Simulation summary

According to r2SCAN+D3(BJ), C8H4As2 (P21/c) (at 4 GPa) has an average volume per atom of 11.6 Å³/atom.

At the HSE06 level, Mg4Zn4S7Se (P3m1) (+3% biaxial strain in the (10-10) plane) shows an average volume per atom of 22.4 Å³/atom.

According to r2SCAN, HfZr5C6 (C2/m) has an average volume per atom of 13.0 Å³/atom.

At the PBEsol level, K2GeF6 (P-3m1) (+2.4% biaxial strain in the (0001) plane) shows an average volume per atom of 14.7 Å³/atom. Experiment gives unstrained K2GeF6 (P-3m1) a volume of 14.13 Å³/atom (diffraction).